| Compound | Symmetry | System | Method | Remark | Result | expt. |
|---|---|---|---|---|---|---|
| AmP | R-3m | - | r2SCAN | not the ground state | volume per atom 24.3 Å3/atom | AmP (Fm-3m): volume 23.29 Å³/atom (diffraction) |
| ordered V3Al0.5Ga0.5 | P-4m2 | - | PBEsol | - | DOS within ~0.4 eV of EF 1.431 states/eV per atom; maximum site-projected spin moment 0.000 μB | - |
| α-Bi2SeO5 | - | - | PET-OMat-S+D3(BJ) (machine-learned potential) | - | volume per atom 16.1 Å3/atom | volume 15.91 Å³/atom (293 K, diffraction) |
| Sc3Pd2Ag | P4/mmm | - | r2SCAN | - | computed band gap Eg 0.00 eV | - |
| ZrGaAl2 | I4/mmm | - | r2SCAN | - | ΔEf -0.53 eV per atom | - |
| La2FeHgO6 | R3 | ordered R3 structure with 43% unlike-atom pairs | SOGGA11 | doubtful | DOS within ~0.4 eV of EF 0.388 states/eV per atom; electron spin polarization in an energy window around EF -94.71 %; maximum site-projected spin moment 1.729 μB | - |
| ZrGe | F-43m | - | HSE06 | - | computed direct gap Eg,dir 0.561 eV | - |
| ZrNiGe | Pnma | - | r2SCAN | - | longest Zr–neighbour distance in the first coordination sphere 3.492 Å | - |
| MgZn2O3 | P-3m1 | +1.6% (0001) biaxial strain | rigid-ion Morse (force field) | - | energy relative to the unstrained structure 5.333 meV/atom; ⟨σ∥⟩ (tension positive) 5.648 GPa | - |
| UCoSb | F-43m | - | MACE-MPA-0 (machine-learned potential) | - | min. optical phonon freq. at Γ (imag. as negative) 145.8 1/cm | - |
| Ruddlesden-Popper Ba2ZrO4 | I4/mmm | +4.5% shear strain between [001] and [100] | SevenNet-l3i5 (machine-learned potential) | - | energy relative to the unstrained structure 5.241 meV/atom; shear stress σs 2.106 GPa | - |
| Cs4Au2PSb | Amm2 | - | r2SCAN | - | ΔEf -0.61 eV per atom | - |
| Co4PtAl5 | P4/mmm | - | r2SCAN | - | volume per atom 11.9 Å3/atom | - |
| Nb2Co2SiGe | P-4m2 | -1.2% strain applied along the [001] axis | HSE06 | - | mean transverse normal strain 0.318 % | - |
| NiCu5Pd3 | Imm2 | - | EAM (force field) | - | VRH shear modulus G 34.01 GPa; Hill-averaged Young's modulus 94.01 GPa; isotropic Poisson ratio (VRH) 0.382; polycrystalline longitudinal sound velocity 4.228 km/s; S-wave velocity of the polycrystalline material 1.848 km/s; Debye temperature from elastic constants 265.0 K | - |
| InAl3N2As2 | Cm | at 3 GPa | r2SCAN | doubtful: the average over energy may be far from the value at the Fermi level itself, and can even change the other way | DOS within ~0.2 eV of EF 0.039 states/eV per atom | - |
| Fe5CoPd2Ni2 | P4/mmm | -1% (001) biaxial strain | HSE06 | doubtful: it relaxed to a cell whose proportions differ from the given one's by over 8% | volume per atom 12.9 Å3/atom | - |
| ordered RuAl1.5Ga0.5 | C2 | - | r2SCAN | - | computed band gap Eg 0.20 eV | - |
| AuRhO2 | R-3m | +5.4% shear strain between [1-100] and [0001] | SCAN0 | - | median photon energy hν for optical transitions 6.046 eV | - |
| HfTiZr4In4 | P4/m | - | HSE06 | - | computed band gap Eg 0.00 eV | - |
| Ge2Si11C | Imm2 | +2.4% biaxial strain in the (100) plane | GFN1-xTB (tight binding) | doubtful: the gap is so narrow that the bands may be crossed or inverted | computed direct gap Eg,dir 0.122 eV | - |
| NaSrSbCl6 | P312 | at the lattice parameters of NaCaSbCl6 | PBEsol | doubtful | conduction-band effective mass 1.93 mₑ | - |
| FePt2Co | Pmmm | - | PBEsol | - | volume per atom 13.2 Å3/atom | - |
| RhSn2 | Pnma | - | PBEsol | - | DOS within ~0.4 eV of EF 0.477 states/eV per atom; relative energy vs. the Fddd polymorph 71.80 meV/atom | - |
| Ti4RuCu3 | Pmm2 | - | r2SCAN | - | DOS within ~0.2 eV of EF 0.779 states/eV per atom | - |
| Cu4P6N12O | I-43m | - | PBEsol | - | volume per atom 11.1 Å3/atom | - |
| Ga2S2Te | R-3m | (0001) plane strained biaxially by -3%, remaining dimensions unchanged | r²SCAN+D3(BJ) | - | computed band gap Eg 0.00 eV | - |
| Zn3Hg3S4Te2 | P3m1 | - | PBEsol | - | volume per atom 25.0 Å3/atom | - |
| MnCrIr2 | P2/m | - | PET-OMat-S (machine-learned potential) | - | VRH shear modulus G 142.8 GPa; Hill-averaged Young's modulus 361.3 GPa; isotropic Poisson ratio (VRH) 0.265; polycrystalline longitudinal sound velocity 5.321 km/s; S-wave velocity of the polycrystalline material 3.008 km/s; Debye temperature from elastic constants 424.4 K | - |
| ordered Sn0.5Si2.5N4 | Pm | strained +2.25% in shear between [010] and [001] | DD-RSH-CAM | doubtful: differences from other cells or methods may come from unequal k-meshes, smearings or other settings | strong-absorption onset (α = 10 μm⁻¹) 6.463 eV | - |
| InAlO3 | R3c | -2% (10-10) biaxial strain | r2SCAN | - | c 13.07 Å; calculated density 6.363 g/cm³; mean nearest-neighbor separation 1.911 Å; minimum first-shell distance around In 2.078 Å; longest In–neighbour distance in the first coordination sphere 2.310 Å; out-of-plane strain normal to (10-10) 1.386 % | - |
| In3Ga4AlAs8 | Pm | (010) plane strained biaxially by +2%, remaining dimensions unchanged | PBEsol | - | energy relative to the unstrained structure 8.732 meV/atom; ⟨σ∥⟩ (tension positive) 2.798 GPa | - |